Simulation summary

Experiment gives unstrained TiO2 (anatase, I41/amd) a smallest direct gap of 3.5 eV. GW (G0W0 from PBE) predicts that TiO2 (P3221) (+2.4% biaxial strain in the (11-20) plane) has a calculated smallest valence-to-conduction band gap at the same k-point of 5.534 eV.

LAK gives In4Al4N5P3 (Pm) a calculated smallest valence-to-conduction band gap at the same k-point of 0.207 eV.

HSE06@PBE predicts that a sheet of PbSnCl4 (on the lattice of PbSnBr4) has a calculated smallest valence-to-conduction band gap at the same k-point of 3.761 eV.

DFT-LDA predicts that SiGe (P-6m2) has a calculated smallest valence-to-conduction band gap at the same k-point of 0.661 eV.

GLLB-SC predicts that a 2D slab of BiAgCl4 (constrained to the NaBiCl4 lattice) has a calculated smallest valence-to-conduction band gap at the same k-point of 3.959 eV.

rev-vdW-DF2 gives PtTiZrSe6 (R3) a calculated smallest valence-to-conduction band gap at the same k-point of 0.498 eV.

rSCAN predicts that TiAl2SrO6 (R32) has a calculated smallest valence-to-conduction band gap at the same k-point of 2.141 eV.

GGA-PBE predicts that Al2BiLaO6 (P4/mmm) (constrained to the LaYAl2O6 lattice) has a calculated smallest valence-to-conduction band gap at the same k-point of 3.295 eV.

PBE0@PBE gives ZrHfO4 (P2_1) a calculated smallest valence-to-conduction band gap at the same k-point of 6.491 eV.

HSE gives TiS2 (I-42d) a calculated smallest valence-to-conduction band gap at the same k-point of 2.591 eV.

Experiment gives BN (hexagonal (layered), P63/mmc) a smallest direct gap of 6.42 eV (film, 300 K, photocurrent excitation spectroscopy). HSE06@PBE predicts that h-BN (P63/mmc) (-3% biaxial strain in the (0001) plane, other dimensions held) has a calculated smallest valence-to-conduction band gap at the same k-point of 5.148 eV.

HSE predicts that Sr2HfZrO6 (I4/m) (+1.6% biaxial strain in the (001) plane) has a calculated smallest valence-to-conduction band gap at the same k-point of 5.468 eV.